DFT results

With LDA, we obtain for zinc-blende indium(III) phosphide a computed electronic band gap of 0.51 eV. Experiment gives it a band gap of 1.35 eV (sphalerite, at Γ).

Calculations on the (11-20) face of Sc4PtNi3 (R-3m) (film thickness 11.2 Å) with HSE12s yield a computed electronic band gap of 0.00 eV.

Calculations on the (100) face of FrAsSe3 (P21) (film thickness 19.8 Å) with r²SCAN yield a computed direct band gap of 0.979 eV.

Calculations on Br_{Cl} in cesium sodium iron chloride (Cs2NaFeCl6) (I4/mmm) (sublattice concentration 1/18) with HSE yield a computed widest gap in the density of states around EF of 2.765 eV, a computed ε(lowest unoccupied) − ε(highest occupied) of 2.765 eV, a total spin magnetic moment of the cell of 15 μB and a maximum site-projected spin moment of 4.196 μB. In experiments on undoped Cs2NaFeCl6 (cubic ordered double perovskite, Fm-3m), the band gap is 2.48 eV (single crystal, 90 K, optical absorption).

With BLYP, we obtain for the (100) face of La2AgCu (Pmn21) (film thickness 9.4 Å) (remark: doubtful: it includes the strain energy of another functional's geometry) a specific surface energy of 0.80 J/m2.

Calculations on Fe5Co3B8 (Cm) with GGA-PBEsol yield a mean nearest-neighbour (NN) distance of iron for a coordination number of 7 of 2.111 Å and a mean nearest-neighbour (NN) distance of cobalt for a coordination number of 7 of 2.101 Å.

With WC, we obtain for Ga_{Ge} in zinc metagermanate (ZnGeO3) (Pnma) (sublattice concentration 1/8) (remark: doubtful: it includes the strain energy of another functional's geometry) a substitution energy E_sub of 0.96 eV.

Calculations on ordered Sn0.1Ge0.2Si0.7 (Imm2) with HSE yield a computed widest gap in the density of states around EF of 0.666 eV and a computed ε(lowest unoccupied) − ε(highest occupied) of 0.666 eV.